DFT results

Q: What does AM05 give for tetragonal VAu (space group P4/nmm) (on the lattice of TiAu)?
A: The net magnetic moment μ is 0.34 Bohr magnetons per atom.

Task: estimate the MN15-L result for cubic ZrIrP (space group F-43m).
Answer: directionally averaged hole effective mass (harmonic mean) 0.331 m_0

Task: estimate the PET-OMat-S (machine-learned potential) result for monoclinic Li2CaI4 (space group C2/m).
Answer: volume 37.9 A^3/atom

Task: estimate the LDA result for triclinic C2INO (space group P-1) (on the lattice of C2BrNO).
Answer: lowest q = 0 optical phonon frequency ν_opt (minus sign if imaginary) 39.11 1/cm

Q: What does r²SCAN give for monoclinic In3Al3N5Sb (space group Cm)?
A: The density of electronic states g(E) within roughly 0.4 eV on either side of the Fermi level is 0.100 states/eV per atom.

Task: estimate the GGA-PBEsol result for tetragonal MgZn4O5 (space group I-4m2).
Answer: directionally averaged hole effective mass (harmonic mean) 0.634 m_0, G_VRH 40.87 GPa, Hill-averaged Young's modulus 111.7 GPa, stiffness matrix element C11 215.1 GPa and stiffness matrix element C12 79.70 GPa

When CaSiO3 (P-1) is measured, the volume is 13.26 Å³/atom (diffraction).
Task: estimate the optPBE-vdW result for cubic monocalcium silicate perovskite.
Answer: volume 9.4 A^3/atom

Task: estimate the r²SCAN result for monoclinic Hg3ZnSeTe3 (space group Cm).
Answer: ρ 7.294 g/cm³, ⟨d_NN⟩ 2.668 Å, cell length a 14.92 Å, unit-cell parameter b 4.497 Å, unit-cell edge length c 7.773 Å and conventional unit cell angle β 99.79 deg

Q: What does GFN1-xTB (tight binding) give for orthorhombic Ga3AlPAs3 (space group Amm2) (+1.5% biaxial strain in the (001) plane)?
A: The lowest q = 0 optical phonon frequency ν_opt (minus sign if imaginary) is 50.13 1/cm.

Q: What does r²SCAN give for trigonal Ca2CdTe3 (space group P-3m1)?
A: The volume is 31.1 A^3/atom.

Task: estimate the GGA-PBEsol result for Rb4HFBr2 (space group P2/m).
Answer: volume 31.3 A^3/atom

Measurements on unstrained SiO2 (P42/mnm) find an optical gap of 8.75 eV (single crystal, 290 K, optical absorption threshold).
Task: estimate the HSE06 result for coesite (silicon(IV) oxide) (space group C2/c) (+1% biaxial strain in the (010) plane, other dimensions held).
Answer: computed direct gap E_g,dir 7.677 eV

Q: What does PET-OMat-S (machine-learned potential) give for Al2RuGa3 (space group R-3m)?
A: The lowest q = 0 optical phonon frequency ν_opt (minus sign if imaginary) is -82.36 1/cm.

Q: What does r²SCAN give for orthorhombic Nb4Ni (space group Fmmm)?
A: The density of electronic states g(E) within roughly 0.2 eV on either side of the Fermi level is 0.980 states/eV per atom.

Q: What does r²SCAN give for orthorhombic SrP (space group Immm) (remark: without LO-TO splitting)?
A: The maximum zone-center phonon frequency (no LO-TO splitting) is 430 1/cm.

Task: estimate the HSE06 result for monoclinic WTlOI2Br2 (space group C2/m) (remark: doubtful: it includes the strain energy of another functional's geometry).
Answer: energy of mixing ΔE_mix (reference states: WTlOBr4 and WTlOI4, both in space group C2/m) 0.455 meV/atom

Task: estimate the r²SCAN result for LiTi2As3 (space group P-4m2).
Answer: volume 16.3 A^3/atom

Task: estimate the rVV10 result for rhombohedral Al2PbBr6 (space group R3) (remark: without LO-TO splitting).
Answer: maximum zone-center phonon frequency (no LO-TO splitting) 457 1/cm

Task: estimate the OFR2 result for cubic ScMoCr4 (space group F-43m).
Answer: volume 13.4 A^3/atom

Task: estimate the LDA result for monoclinic TlAlS2 (space group C2/c) (remark: doubtful: it relaxed to a cell whose proportions differ from the given one's by over 8%).
Answer: computed direct gap E_g,dir 0.651 eV

Task: estimate the HSE06 result for trigonal MgLaNi2P2 (space group P-3m1) (-1.5% biaxial strain in the (11-20) plane).
Answer: volume 15.5 A^3/atom

Task: estimate the OFR2 result for monoclinic InGa2AlP4 (space group C2/m) (on the lattice of InGa2AlAs4).
Answer: computed electronic band gap 0.00 eV

In the lab, Se (P3221) shows a highest zone-centre phonon of 237 cm⁻¹ (Raman-active A1 mode).
Q: What does rVV10 give for Se (space group P42/mnm) (remark: doubtful; without LO-TO splitting)?
A: The maximum zone-center phonon frequency (no LO-TO splitting) is 344 1/cm.

Task: estimate the HSE06 result for tetragonal ZnBe4SSe4 (space group I-4m2).
Answer: computed electronic band gap 3.33 eV